Simulation summary

Nb3S7SeW (space group P3m1), +0.5% biaxial strain in the (0001) plane by optB88-vdW (remark: doubtful) -> average DOS within approximately ±0.4 eV of the Fermi level 0.541 states/eV per atom
ordered Sc0.75Al0.25N (space group R-3m), +1.5% biaxial strain in the (10-10) plane, other dimensions held by PET-MAD-S 1.6+D3(BJ) (machine-learned potential) -> strain energy 7.772 meV per atom, mean in-plane normal stress in the tension-positive convention 7.714 GPa
C2SiTi (space group P3m1), -3% uniaxial strain along [0001], other dimensions held by MACE-MPA-0 (machine-learned potential) -> strain energy 9.569 meV per atom, axial stress under uniaxial loading (tensile positive) -8.561 GPa
LuNi5 (space group P6/mmm), -1.2% biaxial strain in the (11-20) plane by MACE-MPA-0 (machine-learned potential) -> volume 13.1 Å³ per atom; vs measured: unstrained LuNi5 (P6/mmm): volume 13.39 Å³/atom (diffraction)
Cu3Ni3Sn2 (space group Pmm2), +1% biaxial strain in the (001) plane by MACE-MPA-0 (machine-learned potential) -> volume 13.7 Å³ per atom
Zr2InC MAX phase (space group P63/mmc), +3% biaxial strain in the (0001) plane by PBEsol -> volume 18.6 Å³ per atom
O3S3W2 (space group Cmm2) by PBE+D3(BJ) -> ΔHf -1.08 eV atom⁻¹
Ge7Si5 (space group P3m1), +1.5% biaxial strain in the (10-10) plane by PBE -> volume 22.9 Å³ per atom
RuCo3PdSi10 (space group Imm2) by r2SCAN -> volume 13.6 Å³ per atom
CuP2Si (space group I-42d) by LDA -> average DOS within approximately ±0.2 eV of the Fermi level 0.551 states/eV per atom
GePbSTe (space group R3m) by rSCAN (remark: doubtful: it includes the strain energy of another functional's geometry) -> ΔHf -0.30 eV atom⁻¹
calcite-type BFeO3, spins alternating (0001) planes by LDA -> magnetic moment per atom 0.00 Bohr magnetons per atom